Calculated properties

rhombohedral MgZn5O6 (R3) by PBEsol+D3(BJ) → electron effective mass 0.19 m0
MgZnSe2 (R-3m) by LDA (remark: doubtful: it includes the strain energy of another functional's geometry) → relative total energy (R3m phase taken as zero) 107.2 meV per atom
tetragonal Sr2HfRuO6 (P4/mmm), under 10 GPa by PBE → N(E) within ~0.2 eV of EF 0.439 states/eV per atom
rhombohedral Zn2InAl3O8 (R-3m), under 12 GPa by r²SCAN+D3(BJ) → hole effective mass mh* harmonically averaged over directions 1.744 m0
monoclinic Fe2GeS2Se (Pc), ε_[001] = -2.4%, uniaxial by PBEsol → longest center-to-vertex distance in the S coordination polyhedron 2.358 Å, average lateral strain 0.444 %
CuPt-ordered InGaSb2 (R3m) by PBE → lattice parameter a 4.539 Å, lattice parameter c 22.29 Å, density 5.362 g/cm3, mean distance to the closest neighbouring atom 2.737 Å
rhombohedral MgZn2In2O6 (R3m) by TPSS → hole effective mass mh* harmonically averaged over directions 1.268 m0
A-lanthanum sesquioxide by HSE06@PBE → theoretical bandgap 5.71 eV; vs observed: band gap 6.0 eV (indirect, approximate)
wurtzite GaN (P63mc), +3% biaxial strain in the (0001) plane, other dimensions held by GW (G0W0 from PBE) → theoretical Eg^dir 2.541 eV; vs observed: unstrained GaN (2H, P63mc): band gap 3.39 eV (direct)
Ge (Ia-3) by PBEsol → mean atomic volume 21.0 Å3/atom; vs observed: Ge (Fd-3m): volume 22.63 Å³/atom (298 K, diffraction)
cubic LiTiPt2 (Fm-3m) by PBE (remark: doubtful: it includes the strain energy of another functional's geometry) → ΔHf -0.78 eV per atom
monoclinic HfNbN2 (C2/m), keeping the HfZrN2 lattice by WC → theoretical bandgap 0.00 eV